Sn5GeSi6P12, 2D sheet by PBE0@PBE (remark: doubtful) → ionization potential 6.30 eV
InN (indium nitride), (110) thin film, approximately 8 Å thick, with Sc on the outermost In sites by DFT-PBEsol → ionization potential 3.63 eV
Au4N3F3 (space group C2), (1 0 0)-oriented surface, film 13.4 angstroms in thickness by DFT-PBE → ionization potential 5.84 eV
InGaNAs, (11-20) thin film, film thickness ~8 Å, plane indexed on the ordered lattice, P replacing the outermost As atoms by hybrid DFT (HSE06) → ionization potential 5.63 eV
ordered Sn0.5Si0.5O2 (space group Cmmm), (0 1 0)-oriented surface, film 9.8 angstroms in thickness by HSE06@PBE → ionization potential 8.33 eV
stishovite (silica), (1 1 0)-oriented surface, film 14.8 angstroms in thickness by WC → ionization potential 7.89 eV [experimental value: SiO2 (amorphous): ionisation energy = 9.4 eV]
BN (boron nitride) (space group P-6m2), 2D sheet, 4-layer slab by r²SCAN+rVV10 (remark: doubtful) → ionization potential 6.09 eV
Rb5H4Cl (space group I4/mmm), (001) surface, 12.4 Å film by HSE06@PBE → ionization potential 4.35 eV
ordered Sn0.25Ge0.75 (space group P3m1), (11-20)-oriented surface, H-passivated thin film, t = 6.3 Å by DFT-PBE → ionization potential 5.00 eV
InGaSSe (space group P3m1), 2D sheet, 4-layer slab by PBE+D3 (remark: doubtful) → ionization potential 4.98 eV
rutile tin dioxide, (0 0 1)-oriented surface, film 4.8 angstroms in thickness by DFT (r2SCAN) → ionization potential 6.52 eV [experimental value: SnO2 (rutile, P42/mnm): ionisation energy = 8.5 eV]
GeSc2SeTe3 (space group Imm2), (0 1 0)-oriented surface, film 8.7 angstroms in thickness by DFT (r2SCAN) → ionization potential 4.61 eV
Li2GeO3 (space group Cmc21), (100) surface, 4.8 Å film by LAK → ionization potential 6.40 eV
magnesium cadmium mercury sulfide (Mg2Cd2HgS5) (space group R3m), (11-20)-oriented surface, film 6.1 angstroms in thickness by DFT-PBEsol → ionization potential 5.87 eV
Mg3ZnO4 (space group R-3m), (11-20) surface, 7.5 Å film by DFT (LDA) → ionization potential 4.91 eV
gallium aluminum phosphide (Ga2AlP3) (space group Imm2), (0 1 0)-oriented surface, film 17.5 angstroms in thickness by MS2 → ionization potential 5.78 eV
MgI2O6 (space group P3), 2D sheet, thickness 1 layer by HSEsol (remark: doubtful) → ionization potential 9.94 eV
cinnabar-type cadmium telluride (space group P3_221), (10-10)-oriented surface, film 9.3 angstroms in thickness by DFT-PBE → ionization potential 5.06 eV [experimental value: CdTe (phase not stated): ionisation energy = 5.78 eV (p-type, quoted as hole affinity)]
SiP (silicon phosphide), 2D sheet by DFT-PBEsol → ionization potential 5.79 eV
monoclinic zirconium dioxide, (0 0 1)-oriented surface, film 10.4 angstroms in thickness by DFT-PBE → ionization potential 7.02 eV
2H-WSSe (space group P63mc), sheet, 2 layers by DFT (LDA) (remark: doubtful) → ionization potential 4.60 eV
monoclinic lanthanum tantalate, (0 0 1)-oriented surface, film 7.6 angstroms in thickness by DFT-PBEsol → ionization potential 5.58 eV
beta-silicon nitride, (0001)-oriented surface, film 5.9 angstroms in thickness by DFT (LDA) → ionization potential 6.32 eV
GeSi3 (space group C2/m), (100) surface, 6.3 Å film, hydrogen-capped by DFT-PBE → ionization potential 4.87 eV
indium aluminum oxide (InAlO3) (space group Cc), (0 1 0)-oriented surface, film 9.2 angstroms in thickness by HSE06@PBE → ionization potential 7.93 eV
Li3GaAl2O6 (space group C2/m), (100) surface, 13.0 Å film by PBE0@PBE → ionization potential 6.72 eV
InGa3Se4, sheet by PBEsol+D3 (remark: doubtful) → ionization potential 5.67 eV
GaAl2N3 (space group P-3m1), (11-20) surface, 8.7 Å film by PBEsol+D3 → ionization potential 4.70 eV
SnS2 (space group Fd-3m), (001) surface, 7.9 Å film by DFT (r2SCAN) → ionization potential 6.21 eV [experimental value: SnS2 (2H polytype, hexagonal layered, P-3m1): ionisation energy = 6.44 eV (single crystal, (001) face, 300 K, XPS valence band and secondary electron cut-off)]
MoTe4Br (space group P-1), 2D sheet, 2-layer slab by r²SCAN+rVV10 → ionization potential 5.16 eV
ordered InP0.8As0.2 (space group I-4m2), (1 0 0)-oriented surface, film 8.5 angstroms in thickness by DFT (LDA) → ionization potential 5.28 eV
Ge4SSeTe2 (space group Pm), sheet, 1 layer by DFT (r2SCAN) → ionization potential 4.32 eV